Calculations on Ge2Si (Imma) with r²SCAN yield an E_f of 0.01 eV atom⁻¹.
Calculations on ordered In0.5Al1.5O3 (Pna2_1) with r²SCAN yield an E_f of -2.90 eV atom⁻¹.
With r²SCAN, we obtain for intermetallic WNi6Sn (P2_1/m) an E_f of -0.07 eV atom⁻¹.
With r²SCAN, we obtain for WAs2O7 (P1) an E_f of -1.58 eV atom⁻¹.
With r2SCAN-L, we obtain for intermetallic PtTl (P6/mmm) an E_f of -0.13 eV atom⁻¹.
With SCAN, we obtain for Zr6Pb2C3Bi4 (C2/m) an E_f of -0.61 eV atom⁻¹.
Calculations on MoSi2N4 (P6_3/mmc) with r2SCAN+rVV10 yield an E_f of -1.17 eV atom⁻¹.
With HSE, we obtain for Si7C5 (Pmc2_1) an E_f of -0.04 eV atom⁻¹.
With r²SCAN, we obtain for the neodymium nickel sulfide Nd2Ni2S (R-3m) an E_f of -1.09 eV atom⁻¹.
With r2SCAN+rVV10, we obtain for Ba3NiC6 (P63/m) an E_f of -0.13 eV atom⁻¹.
With r2SCAN+rVV10, we obtain for Ba9H2F16 (I4/mmm) an E_f of -3.83 eV atom⁻¹.
With r²SCAN, we obtain for intermetallic TiNiCu2 (Pmmn) an E_f of -0.22 eV atom⁻¹.
With HSE06+D3, we obtain for TlIn2O3(OH)3 (Pmn2_1) an E_f of -1.27 eV atom⁻¹.
With r²SCAN, we obtain for bismuth orthoborate (Cc) an E_f of -1.98 eV atom⁻¹.
With r²SCAN, we obtain for intermetallic Ni3Cu (R-3m) an E_f of 0.01 eV atom⁻¹.
Calculations on intermetallic MgAu2Ga (P6_3/mmc) with r²SCAN yield an E_f of -0.44 eV atom⁻¹.
With r²SCAN, we obtain for intermetallic Sc2WMo4 (I4/mmm) an E_f of 0.03 eV atom⁻¹.
Calculations on titanium diphosphate (Pa-3) with r2SCAN+U yield an E_f of -2.73 eV atom⁻¹.
Calculations on NiAs-type IrSn (P6_3/mmc) with r²SCAN yield an E_f of -0.25 eV atom⁻¹.
Calculations on the iron platinum boride Fe4Pt5B (P1) with r²SCAN yield an E_f of -0.18 eV atom⁻¹.
As measured, CdAs2 (I4122) has a formation enthalpy of -4.2 kcal/mol, or -0.0607 eV/atom (298 K). Calculations on cadmium diarsenide (I4_122) with HSE yield an E_f of -0.13 eV atom⁻¹.
In the lab, Nb2N (P-31m) shows a formation enthalpy of -255.6 kJ/mol, or -0.8832 eV/atom (298.15 K, combustion bomb calorimetry). Calculations on beta-niobium subnitride with GGA-PBEsol yield an E_f of -1.07 eV atom⁻¹.
With r2SCAN+U, we obtain for the nickel aluminum vanadium oxide NiAl3V4O16 (P1) an E_f of -2.51 eV atom⁻¹.
With r²SCAN, we obtain for the lutetium niobium oxide Lu3NbO7 (P1) an E_f of -3.60 eV atom⁻¹.